DFT results

monoclinic C₂TaTi₃ [Pm, no. 6] | HSEsol | calculated band gap 0.00 eV
TaCo2Al [Fm-3m] | LDA (remark: doubtful) | volume 12.4 Å³ per atom
rhombohedral AlGa₂O₆Sc [R-3, no. 148] | PBEsol (remark: without LO-TO splitting) | highest zone-center phonon 683 cm⁻¹
orthorhombic CaInIrLa [Amm2, no. 38] | PBEsol (remark: without LO-TO splitting) | highest zone-center phonon 179 cm⁻¹
orthorhombic SSeZn₂ [Pmc2₁, no. 26] | HSE06 | calculated smallest direct gap 2.875 eV
L21 AlNi₂V | PBEsol | density of states within about 0.2 eV of the Fermi level 0.955 states/eV per atom | mean Fermi velocity 2.286 10⁵ m/s
orthorhombic Al₂In₂P₃Sb [Pmm2, no. 25] | PBEsol | longitudinal speed of sound in a polycrystal 5.177 km/s | transverse speed of sound in a polycrystal 2.836 km/s | elastic Debye temperature 323.1 K
rhombohedral Al₅As₂Ga₂Sb₅ [R3m, no. 160] | PBEsol | volume 27.1 Å³ per atom
trigonal BaBiO₆P [P312, no. 149] | r²SCAN+D3(BJ)-ATM | lowest optical phonon at the zone centre (negative if imaginary) 95.29 cm⁻¹ | mean electronic relative permittivity 3.945 | long-wavelength refractive index (mean over directions) 1.986 | birefringence (extraordinary less ordinary index) -0.340
orthorhombic Mg₅Pd₃ScZn₃ [Imm2, no. 44] | r2SCAN | mean distance from Mg to its 8 nearest neighbours 2.790 Å
CrSiTe3 [R-3], +0.8% uniaxial strain along [1-100] | HSE06+D3(BJ) | calculated band gap 0.87 eV; vs measured: unstrained CrSiTe3 (layered rhombohedral R-3): band gap 0.4 eV (single crystal, 300 K, UV-visible absorption)
orthorhombic Ga₅Hf [Cmmm, no. 65] | HSE06 | density of states within about 0.2 eV of the Fermi level 0.357 states/eV per atom
HP-LaPdSn, +4.5% axial strain in the [11-20] direction | PBEsol | lowest optical phonon at the zone centre (negative if imaginary) 69.97 cm⁻¹
Cu2B2STe2Se [C2] | r2SCAN | formation energy -0.06 eV per atom
tetragonal AlGaN₄Sc₂ [I-4, no. 82] | PBEsol | bulk modulus 167 GPa
Zr2GaN [R-3m] | OFR2 | formation energy -1.26 eV per atom